Q: What does r2SCAN+SOC give for the (110) surface of Ta5Ru [P4/mmm] (6.8 Å film)?
A: The density of states N(E) averaged over approximately EF ± 0.2 eV is 1.208 states/eV per atom.

Q: What does HSE06 hybrid DFT give for the Bi_Te defect in CaYCuSTe2 [Cmcm, orthorhombic] (site fraction 1/12) (remark: doubtful)?
A: The theoretical widest gap in the density of states around EF is 0.393 eV, the net spin magnetic moment per cell is 0.250 Bohr magnetons and the largest single-site spin moment (m_max) is 0.056 Bohr magnetons.

Q: What does r2SCAN meta-GGA give for Si substituting for Al (next to 4 Al, 2 Nb and 6 Ti) in Ti5NbAl6 [Immm] (1 in 18)?
A: The density of states N(E) averaged over approximately EF ± 0.4 eV is 0.678 states/eV per atom.

Task: estimate the r2SCAN meta-GGA result for Mg3Ag3Zn2 (100) [Immm, orthorhombic] (t_film = 6.7 Å).
Answer: mean nearest-neighbour (NN) spacing 2.680 angstrom, distance between the top and bottom atomic planes of the slab 6.194 angstrom and minimum interatomic distance 2.603 angstrom

Q: What does HSEsol give for GeI2 [P63mc]?
A: The theoretical direct gap Eg,dir is 2.561 eV and the mh* (harmonic average over directions) is 1.291 m_0.
Measurements on GeI2 (P-3m1) find a band gap of 2.59 eV (optical measurement).

Q: What does r2SCAN+D4 give for In3Se4 [R-3m, rhombohedral]?
A: The density of states N(E) averaged over approximately EF ± 0.4 eV is 0.194 states/eV per atom.

Q: What does r2SCAN meta-GGA give for the Si_Ga defect in Ca2AuGa [Fm-3m, cubic] (site fraction 1/8)?
A: The substitutional energy is 0.1 eV.

Task: estimate the HSE06 hybrid DFT result for a (001) slab of NiSb2 (nickel diantimonide) [Pa-3, cubic] (t_film = 12.4 Å).
Answer: theoretical Eg 0.0 eV

Task: estimate the r2SCAN meta-GGA result for MgAu5Al [P4/mmm, tetragonal].
Answer: density of states N(E) averaged over approximately EF ± 0.4 eV 0.268 states/eV per atom

Task: estimate the MACE-MPA-0+D3(BJ) (machine-learned potential) result for Ba2SrIn2As2P2 [Cm, monoclinic].
Answer: K0 44 GPa

Task: estimate the r2SCAN meta-GGA result for a neutral S interstitial in Zr2S3 [P-31c] (40-atom cell).
Answer: largest displacement magnitude among host-lattice atoms 0.634 angstrom

Q: What does DFT (PBEsol) give for Pb substituting for Si (next to 6 Hf and 2 Si) in HfSi2 [C2/c] (1 in 20)?
A: The density of states N(E) averaged over approximately EF ± 0.4 eV is 0.280 states/eV per atom.

Task: estimate the HSE06 hybrid DFT result for CaHfIrGa [F-43m, cubic].
Answer: mh* (harmonic average over directions) 0.483 m_0, Voigt–Reuss–Hill shear modulus 60.36 GPa, E_Hill 157.4 GPa, stiffness matrix element C11 194.2 GPa, stiffness matrix element C12 103.8 GPa and stiffness matrix element C44 73.26 GPa

Q: What does r2SCAN meta-GGA give for the Sb_Cd defect (site 1 of 2) in CdHgSSe [Pm, monoclinic] (site fraction 1/8)?
A: The substitutional energy is 2.6 eV.

Q: What does SevenNet-0 (machine-learned potential) give for a neutral Se vacancy (next to 4 Hg) in CdHg5Se2Te4 [Cm] (36-atom cell, from the pure elements)?
A: The energy of formation is 0.9 eV.

Task: estimate the PET-MAD-S 1.6 (machine-learned potential) result for the Rb_Ba defect in BaAg2Sn2 [I4/mmm, tetragonal] (site fraction 1/5).
Answer: substitutional energy 1.9 eV